GaAl2N3 (Immm), at 2 GPa by MGGAC => computed minimum direct energy gap 4.224 eV; vs measured: GaAl2N3 (alloy, P63mc): band gap = 4.87 eV (film, optical transmittance and reflectance)
CdBe3STe3 (R3m) by B1WC => computed minimum direct energy gap 2.476 eV
SrBi2O6 (P-31m), at 9 GPa by DFT (LDA) => computed minimum direct energy gap 1.708 eV
ZrAuIn (F-43m) by hybrid DFT (HSE06) => computed minimum direct energy gap 0.901 eV
MgMoSe4 (C2/c), +3% biaxial strain in the (010) plane, other dimensions held by HSE03 => computed minimum direct energy gap 0.576 eV
In3Al3P5Sb (P3m1) by DFT (r2SCAN) (remark: doubtful: the gap is so narrow that the bands may be crossed or inverted) => computed minimum direct energy gap 0.135 eV
NaBeAs (P-6m2), using the NaBeP cell parameters by DFT (r2SCAN) => computed minimum direct energy gap 1.705 eV
silver metaantimonate (AgSbO3) (C2/m) by DFT (r2SCAN) => computed minimum direct energy gap 0.659 eV; vs measured: AgSbO3 (Fd-3m): band gap = 2.3 eV (powder, spectroscopic ellipsometry)
Sr2TlIO6 (R3) by GW (G₀W₀@PBE) => computed minimum direct energy gap 4.191 eV
ordered Hf0.5Zr0.5O2 (I-4m2), +1.5% (001) biaxial strain, out-of-plane dimension fixed by DD-r2SCANH => computed minimum direct energy gap 6.770 eV
MgHg2Zn3Se6 (P3m1) by N12-SX => computed minimum direct energy gap 1.136 eV
Ba2NH (P-3m1) by HISS+SOC => computed minimum direct energy gap 2.740 eV
ordered In0.25Al0.75As0.25Sb0.75 (Cm), +3% (001) biaxial strain, out-of-plane dimension fixed by r2SCAN+D4 => computed minimum direct energy gap 0.550 eV
NaLaSn2O6 (R3) by HSE12s (remark: doubtful) => computed minimum direct energy gap 4.633 eV, harmonic mean of the directional hole effective masses 1.564 m_e
Al3P2As (Imm2) by B1WC => computed minimum direct energy gap 2.333 eV
ScInS2 (R3m) by LMBJ => computed minimum direct energy gap 1.545 eV
HgInSe (P-6m2) by hybrid DFT (HSE06) => computed minimum direct energy gap 1.172 eV
BaHfBi2O8 (C2/m) by HLE17 => computed minimum direct energy gap 0.807 eV
InGaAlN3 (P63mc) by TASK => computed minimum direct energy gap 1.908 eV
rhombohedral Al4C3 (R-3m), +3.6% shear strain between [0001] and [11-20] by hybrid DFT (HSE06) => computed minimum direct energy gap 2.848 eV, strain energy per atom 5.358 meV/atom, shear stress τ 4.173 GPa
cubic cadmium(II) selenide (F-43m), +2% (110) biaxial strain, out-of-plane dimension fixed by EV93 => computed minimum direct energy gap 1.083 eV; vs measured: unstrained CdSe (zinc blende, F-43m): band gap = 1.71 eV
magnesium methanide (Mg2C) (Fm-3m), (110) plane strained biaxially by +1.5% by DFT-PBEsol => computed minimum direct energy gap 1.278 eV
Ga6P5As (P-4m2) by DFT-PBEsol => computed minimum direct energy gap 1.399 eV
MgZn2O3 (I4/mmm), (001) plane strained biaxially by -0.8% by B1WC => computed minimum direct energy gap 4.204 eV; vs measured: MgZn2O3 (alloy, P63mc): band gap = 3.99 eV (film, optical transmission)
zinc nitride fluoride (Zn2NF) (I41/amd) by M05 => computed minimum direct energy gap 2.827 eV
ZrGeC2 (P3m1) by SCAN+rVV10 => computed minimum direct energy gap 1.502 eV
Te2Se (R3m), -1.2% biaxial strain in the (0001) plane by HSE06+D3(BJ) => computed minimum direct energy gap 1.018 eV
ordered In0.25Al0.75P0.5As0.5 (Cm) by DSH => computed minimum direct energy gap 2.760 eV
CsTlO2 (R-3m), (0001) plane strained biaxially by -1.5% by PBEsol+SOC => computed minimum direct energy gap 1.229 eV
2H-YCuO2 by DFT (LDA) => computed minimum direct energy gap 2.687 eV
AsScSeTe2 (R-3m) by r2SCAN+rVV10+SOC => computed minimum direct energy gap 0.251 eV
CsAgI2 (P4/nmm) by DSH+SOC => computed minimum direct energy gap 4.093 eV